Computed values

When cubic ScS(100) on top of trigonal Ni₂In₃(0001) is calculated with r²SCAN+rVV10, the separation work is 1.14 J/m², the shortest nearest-neighbor distance across the interface is 2.89 Å and the contact potential difference V_CPD is -1.59 eV.

When CaSc2O4 (space group Pnma) is calculated with r2SCAN, the V/N is 11.7 Å3/atom. Measurements on it find a volume of 11.80 Å³/atom (diffraction).

When phase III KNO₃(11-20) on top of hexagonal MoS₂(0001) is calculated with r²SCAN+rVV10, the separation work is 0.222 J/m², the shortest nearest-neighbor distance across the interface is 3.06 Å and the interface dipole potential is -0.0376 eV.

We ran HSE06 on ZnNa₆Br₈ (space group Fm-3m) and found that its computed minimum direct band gap is 4.75 eV and its computed band gap including spin-orbit coupling is 4.63 eV.

When tetragonal Ba₃In₂O₆(001) covered by hexagonal BeO(10-10) is calculated with r²SCAN+rVV10 with HSE06 band edges, the valence band offset E_v(film) − E_v(substrate) is -0.795 eV and the conduction band offset E_c(film) − E_c(substrate) is 6.68 eV.

We ran r²SCAN+rVV10 on tetragonal W₅Si₃(110) on top of trigonal HfSe₂(0001) (remark: this method failed a lab check: work of separation) and found that its separation work is 0.923 J/m².

We ran r²SCAN+rVV10 on cubic HfW₂(111) on top of fcc Cu(111), lattice match 2 and found that its separation work is 4.26 J/m², its shortest nearest-neighbor distance across the interface is 2.51 Å and its contact potential difference V_CPD is 0.323 eV.

We ran r²SCAN+rVV10 on C-type Dy₂O₃(110) on top of SiC(110) (F-43m) and found that its separation work is 2.02 J/m², its shortest nearest-neighbor distance across the interface is 1.69 Å and its interface dipole potential is -2.76 eV.